Computed values

Q: What does DFT (PBEsol) give for the Pt-Cu-Al compound Pt₂Cu₂Al (I4/mmm)?
A: The volumetric mass density is 13.72 g/cm3, the average nearest-neighbour interatomic distance is 2.535 Å, the unit cell dimension a is 2.846 Å, the lattice parameter c is 16.27 Å and the ⟨d_NN⟩ (Pt site, 8-fold coordination) is 2.625 Å.

Q: What does DFT (PBEsol) give for ordered Mg₂Si₀.₅Ge₀.₅O₄ (P3m1)?
A: The volume per atom is 10.8 Å³ per atom.

Task: estimate the r²SCAN+D3(BJ) result for SiC (Cmmm) (external pressure of 9 GPa) (remark: doubtful: the k-mesh, or the interpolation on it, may be too coarse; without LO-TO splitting).
Answer: highest phonon wavenumber at q = 0 (without LO–TO splitting) 1475 cm⁻¹
As measured, SiC (3C (zinc blende), F-43m) at ambient pressure has a highest zone-centre phonon of 797.5 cm⁻¹ (292 K, FTIR reflectance).

Task: estimate the DFT (PBEsol) result for Sr₃Sc₂O₅Te (P4/mmm).
Answer: volume per atom 17.0 Å³ per atom

Q: What does Stillinger-Weber (force field) give for the cadmium mercury sulfide CdHg₂S₃ (P3m1)?
A: The volume per atom is 25.0 Å³ per atom.

Task: estimate the r2SCAN meta-GGA result for the Mo-Ni-Al compound MoNi₂Al (P4/mmm) (remark: without LO-TO splitting).
Answer: highest phonon wavenumber at q = 0 (without LO–TO splitting) 336 cm⁻¹

Q: What does PET-OMat-S (machine-learned potential) give for Ca₂Pd₂CoNiP₄ (C222)?
A: The volume per atom is 15.7 Å³ per atom.

Task: estimate the PET-OMAD-S (machine-learned potential) result for the lanthanum platinum phosphide LaPtP (P6̄m2).
Answer: lowest q = 0 optical phonon frequency ν_opt (minus sign if imaginary) 93.11 cm⁻¹

Task: estimate the HSE06 hybrid DFT result for Ag₂SiSe₃ (Imm2).
Answer: volume per atom 24.9 Å³ per atom

Task: estimate the r2SCAN meta-GGA result for Ge3Si5 (R3m) (-1.6% uniaxial strain along [0001]).
Answer: lowest q = 0 optical phonon frequency ν_opt (minus sign if imaginary) 63.50 cm⁻¹

Q: What does r2SCAN meta-GGA give for LiZnPO₄ (I4̄) (+1% strain along [100], no Poisson relaxation)?
A: The strain energy E_s is 0.356 meV per atom and the uniaxial stress σ (positive in tension) is 0.970 GPa.

Q: What does DFT (PBEsol) give for chalcopyrite CuInS2 (I-42d)?
A: The volume per atom is 20.8 Å³ per atom.
Experimentally, it has a volume of 21.22 Å³/atom (diffraction).